Q: What does DFT (PBEsol) give for Sb₂FeAlO₆ (C2/m)?
A: The mean atomic volume is 11.0 Å³/atom.

Q: What does SevenNet-l3i5 (machine-learned potential) give for ZrZn₃Cs₂F₁₂ (R-3m) (+1.2% biaxial strain in the (0001) plane)?
A: The mean atomic volume is 18.1 Å³/atom.

Task: estimate the DFT (PBEsol) result for ZnGaScO₄ (R3m).
Answer: mean atomic volume 11.3 Å³/atom

Q: What does DFT (PBE) give for LiKH₂O₂ (Pm) (-1% biaxial strain in the (100) plane)?
A: The mean atomic volume is 13.3 Å³/atom.

Q: What does PBE+U give for BiNi2GaO6 (R3)?
A: The mean atomic volume is 11.3 Å³/atom.

Q: What does PBE+U give for VNbO₅ (Pnma)?
A: The mean atomic volume is 17.3 Å³/atom.

Q: What does r2SCAN meta-GGA give for Al2B3N3P2 (Cm) (at 20 GPa)?
A: The mean atomic volume is 9.3 Å³/atom.

Q: What does r2SCAN+D3(BJ) give for rocksalt silver monochloride (Fm-3m)?
A: The mean atomic volume is 20.8 Å³/atom.
In experiments on AgCl (Fm-3m), the volume is 21.33 Å³/atom (diffraction).

Task: estimate the r2SCAN meta-GGA result for ZrSi₂O₆ (C222) (+2.4% biaxial strain in the (001) plane).
Answer: mean atomic volume 17.3 Å³/atom

Task: estimate the PET-OMat-S (machine-learned potential) result for PtCo₃Fe₄ (Im-3m).
Answer: mean atomic volume 12.3 Å³/atom

Task: estimate the r2SCAN meta-GGA result for CdF2 (P42/mnm).
Answer: mean atomic volume 15.4 Å³/atom
As measured, CdF2 (Fm-3m) has a volume of 13.03 Å³/atom (diffraction).

Q: What does PET-MAD-S 1.6 (machine-learned potential) give for Nb₂AsP (Cm) (-1.5% uniaxial strain along [100])?
A: The mean atomic volume is 16.6 Å³/atom.